Computed values

Experiment gives SiP (Cmc21) a band gap of 1.71 eV. With r2SCAN0, we obtain for orthorhombic SiP (space group Cmc21) (on the r2SCAN+rVV10 structure) a computed band gap of 2.7 eV.
When RbTi2(PO4)3 (R-3c) is measured, a = 8.29, c = 23.53 Å (295 K, diffraction). Calculations on RbTi2(PO4)3 (space group R-3c) with vdW-DF-cx yield an a of 8.338 Å and a c lattice constant of 23.750 Å.
With B3LYP, we obtain for NiPS3 (space group C2/m) (remark: it relaxed far from the starting structure) a ΔEf of -0.5 eV per atom.
Experiment gives FePt (L1_0, P4/mmm) a Debye temperature of 340 K (correlated Debye model). Calculations on L10 FePt (space group P4/mmm, tetragonal) with MS2 yield a vL of 4.81 km/s, a shear sound velocity of 2.53 km/s and a characteristic Debye temperature Θ of 350 K.
In the lab, Ru2Ge3 (P-4c2) shows a band gap of 0.34 eV (tetragonal (high-temperature), high-temperature phase, from resistivity, resistivity vs temperature). With HSE06, we obtain for Ru2Ge3 (space group P-4c2) a computed direct band gap of 0.81 eV.
Measurements on ThO2 (Fm-3m) find a formation enthalpy of -1226.4 kJ/mol (fluorite, 298 K, combustion calorimetry). Calculations on fluorite ThO₂ with r2SCAN, corrected for spin-orbit coupling yield a ΔEf of -4.2 eV per atom.
Calculations on NaCl-type SrSe with AM05 yield a G_iso of 28.2 GPa, an aggregate Young's modulus of 69.5 GPa, an orientation-averaged Poisson's ratio of 0.230, an elastic constant C11 of 99.0 GPa, an elastic constant C12 of 14.8 GPa and an elastic constant C13 of 14.8 GPa.
In experiments on I (Cmce), the band gap is 1.3 eV. With HSE06, we obtain for orthorhombic I a computed band gap of 2.1 eV.